Simulation summary

YTi2Ir3 (P4/mmm, #123) | DFT-r2SCAN | volume 16.5 Å³ per atom
GaCr2Se4 (Fd-3m, #227) | DFT-r2SCAN | volume 21.6 Å³ per atom
Cu2NiSn (Pmmn, #59) | DFT-r2SCAN | volume 13.4 Å³ per atom; vs expt.: Cu2NiSn (Fm-3m): volume = 13.26 Å³/atom (diffraction)
Sr2NiRhO6 (Fm-3m, #225) | r2SCAN+U | volume 12.0 Å³ per atom
SrMg6Au4 (P-6m2, #187) | DFT-r2SCAN | volume 21.1 Å³ per atom
Ni3Al4 (Ia-3d, #230) | DFT-r2SCAN | volume 12.9 Å³ per atom
CaAu10Bi (Pmmm, #47) | DFT-r2SCAN | volume 20.7 Å³ per atom
Ba2RhPd3As4 (P-4m2, #115) | DFT-r2SCAN | volume 21.0 Å³ per atom
LaYRhAg (F-43m, #216) | DFT-r2SCAN | volume 23.5 Å³ per atom
RbTi3NbO9 (Pmn2_1, #31) | DFT-r2SCAN | volume 13.0 Å³ per atom
TiCu2Au3 (P4/mmm, #123) | DFT-r2SCAN | volume 15.3 Å³ per atom
Rh8Pt (I4/mmm) | DFT-r2SCAN | volume 13.9 Å³ per atom
La2TeO5 (P21/c) | DFT-r2SCAN | volume 16.0 Å³ per atom
Ta2WSi6 (C222) | DFT-r2SCAN | volume 14.0 Å³ per atom
KCuSbBr6 (C2, #5) | r2SCAN+rVV10 | volume 32.7 Å³ per atom
MnFe7 (Im-3m) | DFT-r2SCAN | volume 12.1 Å³ per atom